Simulation summary

Ag2Au3Bi in R32 by LDA (remark: doubtful: it relaxed to a cell whose proportions differ from the given one's by over 8%) -> energy of formation 0.1 eV/atom
ordered Al₀.₂₅In₀.₇₅P₀.₅As₀.₂₅Sb₀.₂₅ in No. 6 by PET-OMat-S+D3(BJ) (machine-learned potential) -> energy of formation -0.1 eV/atom
Br₄CdFe in No. 12 by rVV10 -> energy of formation -0.9 eV/atom
GeP₃ (germanium triphosphide) in No. 166 by PBEsol -> energy of formation -0.1 eV/atom
CrGe₂SSe₂ in No. 71 by SCAN (remark: doubtful: it includes the strain energy of another functional's geometry) -> energy of formation -0.3 eV/atom
MnO₄Ru in No. 65 by PBEsol (remark: doubtful) -> energy of formation -1.4 eV/atom
PtSiZr in No. 62 by PET-OMAD-S (machine-learned potential) -> energy of formation -1.2 eV/atom
vacancy-ordered layered perovskite cesium bismuth bromide by MACE-MPA-0 (machine-learned potential) -> energy of formation -1.4 eV/atom
2H-tantalum disulfide in No. 194 by PET-OMat-S (machine-learned potential) (remark: doubtful: it includes the strain energy of another functional's geometry) -> energy of formation -1.0 eV/atom; vs observed: formation enthalpy -354 kJ/mol (powder, Kubaschewski's thermochemical tables)
corundum-type indium oxide in No. 167 by MACE-MPA-0 (machine-learned potential) -> energy of formation -1.7 eV/atom; vs observed: formation enthalpy -1.9193 eV/atom (α, 298 K)
B20 cobalt monogermanide by r²SCAN -> energy of formation -0.1 eV/atom
Pd₃Rb₂Te₄ in No. 70 by WC (remark: doubtful: it includes the strain energy of another functional's geometry) -> energy of formation -0.6 eV/atom
BiN₃Sc₂ in No. 71 by SevenNet-l3i5 (machine-learned potential) -> energy of formation -0.9 eV/atom
InI (indium(I) iodide) in No. 63 by PBEsol -> energy of formation -0.6 eV/atom; vs observed: formation enthalpy -116.3 kJ/mol, or -0.6027 eV/atom (298 K)
Co₃IrPd in No. 10 by SevenNet-0 (machine-learned potential) -> energy of formation 0.1 eV/atom
orthorhombic lead(II) oxide by rev-vdW-DF2 (remark: doubtful: it includes the strain energy of another functional's geometry) -> energy of formation -1.3 eV/atom; vs observed: formation enthalpy -217.3 kJ/mol (massicot (yellow), 298.15 K)
scheelite-type AgIO₄ by PBE (remark: doubtful: it includes the strain energy of another functional's geometry) -> energy of formation -0.1 eV/atom
Ti2NbVN4 in Pmmm by PBE -> energy of formation -1.3 eV/atom
KLi₃O₄Pb in No. 2 by PBEsol -> energy of formation -1.6 eV/atom
ordered Sn₀.₁₂₅Ge₀.₁₂₅Si₀.₇₅C in No. 8 by LAK (remark: doubtful: it includes the strain energy of another functional's geometry) -> energy of formation 0.0 eV/atom
CSSiZn in No. 160 by vdW-DF-C09 (remark: doubtful: it includes the strain energy of another functional's geometry) -> energy of formation 0.3 eV/atom
FeS₄Ti₂ in No. 12 by vdW-DF-C09 (remark: doubtful: it includes the strain energy of another functional's geometry) -> energy of formation -1.4 eV/atom
PbMg2I3Br3 in Pm by PBEsol+D3(BJ) -> energy of formation -1.7 eV/atom
MoSeTe in No. 11 by PET-MAD-S 1.6 (machine-learned potential) (remark: doubtful: it includes the strain energy of another functional's geometry) -> energy of formation -0.4 eV/atom
RhTe₂ (rhodium ditelluride) in No. 205 by rVV10 (remark: doubtful: it includes the strain energy of another functional's geometry) -> energy of formation -0.3 eV/atom
Ga3Al2P4As in Cm by PBE (remark: doubtful: it includes the strain energy of another functional's geometry) -> energy of formation -0.5 eV/atom
ordered LaAl₀.₅Ga₀.₅O₃ in No. 148 by MACE-MPA-0+D3(BJ) (machine-learned potential) -> energy of formation -3.3 eV/atom
ordered ZnTe₀.₇₅Se₀.₂₅ in No. 215 by PBE+D3(BJ) -> energy of formation -0.4 eV/atom
Sr2Pd3AuGe4 in C222 by r²SCAN -> energy of formation -0.7 eV/atom
MoReS₄ in No. 12 by PET-OMAD-S (machine-learned potential) (remark: doubtful: it includes the strain energy of another functional's geometry) -> energy of formation -0.7 eV/atom
ordered In₀.₈Ga₀.₂Sb₀.₂As₀.₈ in No. 44 by PBE (remark: doubtful: it includes the strain energy of another functional's geometry) -> energy of formation -0.2 eV/atom
BAl2As2Sb in Imm2 by TPSS (remark: doubtful: it includes the strain energy of another functional's geometry) -> energy of formation -0.1 eV/atom